Benchmark for ZnPtF6 (R-3)

Volume: expt.: 12.37 Å³/atom (diffraction) | calculated: DFT-PBE 13.33 Å³/atom; vdW-DF-C09 11.83 Å³/atom; SevenNet-0 (machine-learned potential) 13.27 Å³/atom; PBE0 13.03 Å³/atom; vdW-DF-cx 12.32 Å³/atom; PW91 13.26 Å³/atom; WC 12.27 Å³/atom; DFT-HSE06 13.02 Å³/atom; PET-OMat-S+D3(BJ) (machine-learned potential) 12.62 Å³/atom; PBEsol+U 11.92 Å³/atom; DFT-r2SCAN 12.29 Å³/atom; DFT-PBEsol 12.33 Å³/atom; r²SCAN+rVV10 11.88 Å³/atom; MACE-MPA-0 (machine-learned potential) 13.49 Å³/atom
Density: expt.: 6.31 g/cm³ (LiSbF6 type, powder) | calculated: PBE0 5.97 g/cm³; DFT-HSE06 5.96 g/cm³; DFT-PBEsol 6.304 g/cm³; DFT-r2SCAN 6.32 g/cm³; DFT-PBE 5.831 g/cm³; r²SCAN+rVV10 6.54 g/cm³
Lattice constant c: expt.: 13.83 Å (LiSbF6 type, powder); 13.82 Å (diffraction) | calculated: DFT-r2SCAN 13.79 Å; DFT-PBE 13.86 Å; DFT-PBEsol 13.73 Å
Lattice constant a: expt.: 4.98 Å (LiSbF6 type, powder) | calculated: DFT-PBE 5.145 Å; DFT-PBEsol 4.989 Å; DFT-r2SCAN 4.97 Å